Simulation summary

[r2SCAN] tetragonal CeSiC2 (I-42d), (110) surface plane: surface energy = 1.4 J/m2
[r2SCAN] monoclinic Tl2Sn2TaO5 (P21/c): net moment = 0.0 μB/atom
[r2SCAN] orthorhombic BaMo2O6 (Cmce): volume = 14 Å³/atom
[r2SCAN] NdFeO3 (Pnma) (remark: 4f moments left out): largest atomic moment = 3.80 μB, magnetisation = 0.00 T, lead of parallel spins over the best other order = -298 meV per magnetic atom; vs measured: ordered moment = 4.57 μB (for Fe, 43 K), saturation magnetisation = 0.00616 T (orthoferrite, weak net moment of canted antiferromagnet)
[r2SCAN+rVV10] trigonal Mg5CrAs4 (P-3m1): density = 3.81 g/cm³, energy above competing phases = 66 meV/atom, cohesive energy = 3.15 eV/atom, states at Fermi level = 0.09 per eV per atom
[HSE06] rock-salt manganous oxide (Fm-3m): volume = 11 Å³/atom; vs measured: volume = 10.96 Å³/atom (diffraction)
[r2SCAN] ScNi2 (Fd-3m), (311) surface, no spin: surface energy = 2.1 J/m2
[r2SCAN+U] orthorhombic YNiCoO4 (Pnma): energy of formation = -2.1 eV/atom
[r2SCAN] rhombohedral ScZrO2 (R-3m): net moment = 0.0 μB/atom
[r2SCAN+rVV10] monoclinic ThCu5Sb2 (P21/m), non-spin-polarized: density = 9.36 g/cm³, cohesive energy = 4.37 eV/atom, states at Fermi level = 0.315 per eV per atom
[r2SCAN] tetragonal Mn2AlGe (P4/mmm): volume = 15 Å³/atom
[r2SCAN+D4] Li2AgBi (Pnma), (201) surface: surface energy = 0.5 J/m2
[r2SCAN] rhombohedral VSi2P4 (R3m) (remark: the magnetic order is undecided): net moment = 0.1 μB/atom
[r2SCAN+rVV10] triclinic Zr2WSe7 (P1): net moment = 0.0 μB/atom
[r2SCAN+rVV10] triclinic GaMoSbSe5 (P1): volume = 25 Å³/atom
[r2SCAN] trigonal CoPdGa3 (P3m1): density = 8.46 g/cm³, energy above competing phases = 54 meV/atom, cohesive energy = 3.80 eV/atom, states at Fermi level = 0.47 per eV per atom